First-principles data

| formula | space group | theory | enthalpy of formation [eV atom⁻¹] | experiment |
|---|---|---|---|---|
| ordered Zr0.5Hf0.5C | P4/mmm | PET-OMAD-S (machine-learned potential) | -0.97 | - |
| ordered Na0.75Li0.25Br | Pm-3m | PBE | -1.62 | - |
| rock-salt boron phosphide | - | PBE+D3 | 0.56 | BP (F-43m): formation enthalpy = -115.5 kJ/mol (298 K, fluorine combustion calorimetry) |
| inverse perovskite CInTi3 | - | r²SCAN | -0.68 | - |